Calculated properties

We ran HSE06+D3(BJ) on an α-potassium borohydride(1 1 0) slab in F-43m (4.7 Å thick layer) and found that its calculated lowest direct band-gap energy E_dir is 6.586 eV. When a (11-20) slab of molybdenum phosphide (MoP) in P-6m2 (4.8 Å thick layer) is calculated with rev-vdW-DF2, the calculated bandgap is 0.00 eV. As measured, bulk MoP (P-6m2) has a band gap of 0 eV (a metal, no gap). When a (0 0 1) slab of cadmium metastannate (CdSnO3) in C2/m (14.1 Å thick layer) is calculated with PBE, the electron affinity (EA) is 5.97 eV. When a neutral Sn-on-Si antisite in SnSiO4 in Cmmm (under +1.5% of biaxial strain in the (010) plane ({110} on the underlying tetragonal axes), 24-atom cell) is calculated with PBEsol, the average outward displacement of the defect's nearest neighbors is 0.183 Å and the displacement d_max of the most displaced host atom is 0.216 Å. When Bi3ScO4Se2 in Amm2 is calculated with PBEsol, the average distance from Sc to its 4 nearest neighbors is 2.079 Å. When ordered AlAs0.5Sb0.5 in R3m is calculated with PBEsol, the hole effective mass (harmonic mean over directions) is 0.170 m_0. We ran MACE-MPA-0 (machine-learned potential) on La2MnGa6 in Fm-3m and found that its polycrystalline shear modulus in the Voigt-Reuss-Hill approximation is 41.51 GPa, its Young's modulus (Voigt–Reuss–Hill average) is 101.2 GPa, its c11 is 140.4 GPa, its c12 is 20.03 GPa and its c44 is 32.24 GPa. We ran PBE on a Ga2BaAs2(0 1 0) slab in P21/c (5.1 Å thick layer) and found that its electron affinity (EA) is 2.68 eV. When a PdCoSi2(0 0 1) slab in P21 (4.7 Å thick layer) is calculated with PBE, the average nearest-neighbour interatomic distance is 2.351 Å, the distance between the top and bottom atomic planes of the slab is 2.999 Å and the shortest nearest-neighbor distance is 2.306 Å. When the (100) surface of YNbO4 in P21 (15.3 Å film) is calculated with r2SCAN, the E_surf is 1.10 J/m2. We ran PBE+D3(BJ) on a sheet of HfSSe in P3m1 (1 layer) and found that its ionization potential is 5.70 eV. When a magnesium metagermanate ilmenite(0001) slab (18.6 Å thick layer) is calculated with PBEsol (remark: doubtful: it includes the strain energy of another functional's geometry), the E_surf is 0.99 J/m2. We ran PBEsol on the (100) surface of ZrNiGe2 in Pmn21 (5.9 Å film) and found that its electronic DOS in a window of about ±0.2 eV centered on the Fermi energy is 0.572 states/eV per atom. When the (010) surface of CoAs in Pnma (3.5 Å film) is calculated with r2SCAN+rVV10 (remark: doubtful), the workfunction is 5.09 eV. We ran PBEsol on a two-dimensional crystal of Hf6Se10TeS and found that its electron affinity (EA) is 5.02 eV. We ran vdW-DF on CsRb3Li2In2Cl12 in R3m and found that its hole effective mass (harmonic mean over directions) is 1.874 m_0 and its E_mix (ref. Cs2LiInCl6 and Rb2LiInCl6, both R-3m) is 0.928 meV atom⁻¹. We ran r2SCAN+rVV10 on NiRuZrSi2 in I-4m2 (remark: doubtful: it includes the strain energy of another functional's geometry) and found that its E_form is -0.83 eV/atom. We ran LDA on the (110) surface of L10 NiCu in P4/mmm (10.5 Å film) and found that its calculated bandgap is 0.00 eV. When a two-dimensional crystal of CdI2-type tin diselenide (4-layer slab) is calculated with PET-OMat-S+D3(BJ) (machine-learned potential), the cleavage energy is 0.39 J/m2. We ran WC on a FeSi-type RuGe(0 0 1) slab (12.0 Å thick layer) and found that its calculated bandgap is 0.00 eV. Experimentally, bulk RuGe (B20 cubic, P213) has a band gap of 0.15 eV (ceramic, electrical resistivity). We ran PBEsol on Cd substituting for Ni in Ni in Fm-3m (1 in 27) and found that its electronic DOS in a window of about ±0.4 eV centered on the Fermi energy is 1.493 states/eV per atom, its electron spin polarization in an energy window around EF is -65.49 %, its net spin magnetization integrated over the cell is 15.87 μ_B and its largest local spin magnetic moment μ_spin is 0.691 μ_B. We ran LDA on the (10-10) surface of NiAs-type SnCu in P63/mmc (14.1 Å film) and found that its workfunction is 4.60 eV. When V2ZrHfS8 in P1 is calculated with HSE06, the magnetization M is 0.17 μ_B/atom. We ran SCAN on W2Zr in Fd-3m and found that its electronic DOS in a window of about ±0.4 eV centered on the Fermi energy is 0.475 states/eV per atom.